Computed values

Q: What does rev-vdW-DF2 give for the (101) surface of TlSe-type TlInTe2 [I4/mcm] (8.1 Å film)?
A: The ionization potential (IP) is 5.0 eV.

Q: What does DFT-PBEsol give for BaMoO4 [P21/m]?
A: The volume per atom is 17 A^3/atom.
Measurements on BaMoO4 (I41/a) find a volume of 16.67 Å³/atom (298 K, diffraction).

Task: estimate the r2SCAN+SOC result for the (100) YMoN$_{3}$ surface [Ama2] (7.4 Å thick film).
Answer: ionization potential (IP) 4.6 eV

Task: estimate the HSE06+D3(BJ) result for HfTiSnS₆ [P1].
Answer: calculated band-gap energy 1.3 eV

Task: estimate the SOGGA result for a (010)-oriented slab of VNi$_{2}$Ge (thickness t ≈ 8 Å (ordered-cell indices), Co substitution at the outermost Ni sites).
Answer: density of states within about 0.2 eV of the Fermi energy 0.997 states/eV per atom

Q: What does DFT-r2SCAN give for Co$_{4}$ZnGa$_{3}$ [P4/mmm]?
A: The elastic constant C$_{33}$ is 292.2 GPa, the elastic constant C$_{44}$ is 132.0 GPa, the ν$_{H}$ is 0.278, the polycrystalline longitudinal elastic wave velocity v$_{l}$ is 6.021 km/s, the isotropic aggregate V$_{S}$ is 3.340 km/s and the elastic-constant Debye temperature T$_{D}$ is 491.2 K.

Task: estimate the SCAN result for substitutional Br on the Cl site (next to 5 Ag and 1 Na) in NaAg$_{2}$Cl$_{3}$ [I4/mmm] (1 out of 15) (remark: doubtful: it includes the strain energy of another functional's geometry).
Answer: substitution energy 0.3 eV

Q: What does DFT-r2SCAN give for a neutral Sb antisite on the Sc site (site 2 of 3) in Sc$_{5}$Sb$_{4}$Se [Immm] (30 atoms/cell)?
A: The mean radial shift ⟨Δr⟩ of the defect's first neighbours (negative if inward) is 0.038 Å and the maximum host-atom displacement Δr$_{max}$ is 0.081 Å.